We ran PBE0 on lanthanum selenide (La₃Se₄) (I4̄3d) and found that its formation energy is -2.25 eV per atom. In the lab, La3Se4 (I-43d) shows a formation enthalpy of -1340 kJ/mol (298 K).

We ran SCAN on La2Zr2O7 (Fd-3m) and found that its volume is 14.3 Å³ per atom. As measured, it has a volume of 14.26 Å³/atom (diffraction).

When rutile SnO₂ (P4₂/mnm) is calculated with optB86b-vdW, the bulk modulus is 185 GPa. As measured, it has a bulk modulus of 203 GPa (polycrystal, ultrasonic).

We ran r2SCAN+rVV10 on spinel Ag₂WO₄ and found that its lattice constant a is 9.286 Å. Measurements on it find a = 9.335 Å (powder X-ray diffraction).